DFT results

Q: What does rev-vdW-DF2 give for boron nitride [P-6m2, No. 187] (external pressure of 1.5 GPa)?
A: The average volume per atom is 9 A^3/atom.
In the lab, BN (F-43m) at ambient pressure shows a volume of 5.91 Å³/atom (diffraction).

Task: estimate the DFT-LDA result for Ga2Mg [P-62m, No. 189].
Answer: average volume per atom 18 A^3/atom
Experimentally, Ga2Mg (P63/mmc) has a volume of 19.01 Å³/atom (diffraction).

Task: estimate the GGA-PBEsol result for CsH4RbSi2 [P1, No. 1].
Answer: average volume per atom 24 A^3/atom

Q: What does SG4 give for PtAu3 [C2/m] (-2.4% biaxial strain in the (001) plane)?
A: The average volume per atom is 16 A^3/atom.

Task: estimate the MS-B86bl result for stannite-type copper cadmium tin selenide.
Answer: average volume per atom 25 A^3/atom
As measured, it has a volume of 24.26 Å³/atom (diffraction).

Q: What does rSCAN give for Y2ZnAl [Fm-3m]?
A: The average volume per atom is 23 A^3/atom.

Q: What does WC give for Bi2CaMg2 [P-3m1, No. 164]?
A: The average volume per atom is 30 A^3/atom.
As measured, it has a volume of 29.76 Å³/atom (diffraction).

Task: estimate the r²SCAN+rVV10 result for Cu3Ni2Zn [P6/mmm, No. 191].
Answer: average volume per atom 12 A^3/atom

Task: estimate the PET-OMAD-S (machine-learned potential) result for PbSe3Ti [P4mm, No. 99] (remark: doubtful: it relaxed to a cell whose proportions differ from the given one's by over 8%).
Answer: average volume per atom 26 A^3/atom

Q: What does HSE give for CuHf2Ru [Fm-3m, No. 225] (ε_[110] = +0.8%, uniaxial)?
A: The average volume per atom is 17 A^3/atom.

Task: estimate the TM result for SiTeY2 [P4/mmm, No. 123].
Answer: average volume per atom 26 A^3/atom

Q: What does DFT-LDA give for InHCl [I4/mmm]?
A: The average volume per atom is 22 A^3/atom.

Task: estimate the r²SCAN result for zinc blende ZnO.
Answer: average volume per atom 12 A^3/atom
Measurements on ZnO (P63mc) find a volume of 11.90 Å³/atom (293 K, diffraction).

Q: What does rigid-ion Morse (force field) give for ordered Mg0.75Zn0.25O [Pmmm, No. 47] (ε_[010] = -2%, uniaxial)?
A: The average volume per atom is 9 A^3/atom.

Q: What does r²SCAN+SOC give for La2CF2 [P-3m1]?
A: The average volume per atom is 18 A^3/atom.

Task: estimate the optPBE-vdW result for B4PtTi3 [Pmmm, No. 47].
Answer: average volume per atom 10 A^3/atom

Q: What does GGA-PBEsol give for AlMgZn [Imma, No. 74]?
A: The average volume per atom is 17 A^3/atom.

Q: What does MS2 give for WC-type hafnium monosulfide (under biaxial strain of -2.4% in the (11-20) plane)?
A: The average volume per atom is 16 A^3/atom.

Task: estimate the MACE-MPA-0 (machine-learned potential) result for In4NAs3 [Amm2] (-2.25% biaxial strain in the (001) plane).
Answer: average volume per atom 25 A^3/atom

Task: estimate the PET-OMat-S (machine-learned potential) result for Ni3AgN [Pm-3m] (+1.5% biaxial strain in the (001) plane).
Answer: average volume per atom 11 A^3/atom

Q: What does r²SCAN+SOC give for BaGa6 [P4/mmm, No. 123]?
A: The average volume per atom is 22 A^3/atom.

Q: What does HISS give for Ag2AuCaY2 [I4mm, No. 107]?
A: The average volume per atom is 25 A^3/atom.

Task: estimate the DFT-LDA result for GaGe [Cmc2_1, No. 36].
Answer: average volume per atom 20 A^3/atom

Task: estimate the GGA-PBEsol result for Lu4SnC2P [P-6m2].
Answer: average volume per atom 19 A^3/atom